Computed values

spline MEAM (force field) run on open-framework Si (Si24) (remark: without LO-TO splitting) finished: highest optical phonon frequency at Γ = 587 cm⁻¹ [experiment: Si (diamond cubic, Fd-3m): highest zone-centre phonon = 520 cm⁻¹ (single crystal, micro-Raman)]
r2SCAN run on bromellite (BeO) finished: average volume per atom = 6.9 Å³ per atom [experiment: volume = 6.90 Å³/atom (diffraction)]
PET-OMat-S (machine-learned potential) run on Mg2Pb (#225), -2% uniaxial deformation along [110] finished: strain-induced change in total energy = 1.712 meV per atom, applied uniaxial stress (σ > 0 for tension) = -1.006 GPa
PBEsol run on Ge2SeTe (#123), 2 GPa finished: lowest q = 0 optical phonon frequency ν_opt (minus sign if imaginary) = -90.04 cm⁻¹
r2SCAN run on Al2LaO6Sc (#44) finished: average volume per atom = 10.3 Å³ per atom
GW (G0W0@LDA) run on γ-In2S3, -1% (0001) biaxial strain finished: computed energy gap = 1.28 eV [experiment: In2S3 (γ, P-3m1): optical gap = 1.88 eV (300 K, As-doped, absorption)]
r2SCAN run on As2Mg4Se (#187) finished: average volume per atom = 27.1 Å³ per atom
PBE run on HfMoN4Nb2 (#8), +1.5% uniaxial deformation along [001] finished: average volume per atom = 10.9 Å³ per atom
PBEsol run on Ca2O6SnTi (#123) finished: average volume per atom = 12.2 Å³ per atom
PET-MAD-S 1.6 (machine-learned potential) run on FGaH2 (#123) finished: average volume per atom = 11.3 Å³ per atom
PBE run on AuLa2Zn (#123), +1.6% (001) biaxial strain finished: lattice strain perpendicular to the (001) planes = -1.678 %
r2SCAN run on MoP (P-6m2), -2% biaxial strain in the (10-10) plane finished: DOS near E_F (about ±0.2 eV) = 0.380 states/eV per atom, mean Fermi velocity ⟨v_F⟩ = 6.335 10⁵ m/s, strain-induced change in total energy = 18.47 meV per atom, average in-plane stress (tensile positive) = -10.23 GPa
r2SCAN run on GeHfRh (#189) finished: lattice parameter along the a axis = 6.569 Å, c-axis length = 3.913 Å, ρ_calc = 12.06 g cm⁻³, mean NN distance = 2.603 Å, shortest bond length from Ge to its first coordination sphere = 2.516 Å, first-shell Ge bond distance (max.) = 2.798 Å [experiment: a = 6.591, c = 3.882 Å (X-ray powder diffraction)]
MACE-MPA-0 (machine-learned potential) run on CoPt3Si8 (#47) finished: formation energy = -0.42 eV per atom
PBEsol run on HfO2 (#152) (remark: doubtful) finished: hole effective mass (harmonic mean over directions) = 1.989 m0
PBEsol run on AsNb3P3Ta (#25), +0.75% uniaxial deformation along [100] finished: strain-induced change in total energy = 0.642 meV per atom, applied uniaxial stress (σ > 0 for tension) = 1.896 GPa